Crystal & Space group & Case & Theory & Theoretical band gap [eV] & measured \\
\hline
(11-20)-oriented Si2CGe surface & P3m1, #156 & 8.7 Å thick film & RPBE & 0.2 & - \\
Ga2PSb & Pmn21 & (100) surface, 8.3 Å film & PBEsol & 1.2 & - \\
GaAl3O6 & R-3 & (11-20) surface, 9.8 Å film & WC & 3.4 & GaAl3O6 (alloy, R-3c): band gap 7.88 eV (film, XPS energy-loss onset) \\
BiSbTe3 & R3m & sheet, 3 layers & PBEsol+D3 & 0.4 & - \\
LaLuAl2O6 & I-42m & - & LDA & 3.7 & - \\
cubic perovskite CsCdBr3 & Pm-3m, #221 & - & PBE+D3(BJ) & 0.8 & CsCdBr3 (P63/mmc): optical gap 4.1 eV (experimental value quoted from earlier work) \\
GeSi2N4 & P21/m & (010) surface, 5.9 Å film & PBE & 1.7 & - \\
Cd3Hg3SeS2Te3 & Cm, #8 & - & r2SCAN+D4 & 0.0 & - \\
Zr3N2 & R-3c & (0001) surface, 7.9 Å film & PBE & 0.0 & - \\
(1 1 1)-oriented SrH2 surface & Fm-3m, #225 & 6.8 Å thick film & HSE06@PBE & 3.1 & - \\
(0 1 0)-oriented TiO2 surface & Pnma, #62 & 7.5 Å thick film & HSE06 & 4.8 & bulk TiO2 (phase not stated): band gap 3.2 eV \\
Y2O3 & R-3c, #167 & - & LDA & 4.4 & Y2O3 (Ia-3): band gap 5.6 eV (approximate value) \\
In3Al2GaN6 & Cm, #8 & - & HSE06@PBE & 2.1 & - \\
La2Ni5Cu5 & Amm2, #38 & - & optB88-vdW & 0.0 & - \\
Cs2CdPbBr6 & P4/mmm, #123 & - & LDA & 1.2 & - \\
(11-20)-oriented MgHgSeTe surface & P3m1, #156 & 6.7 Å thick film & HSEsol & 2.3 & - \\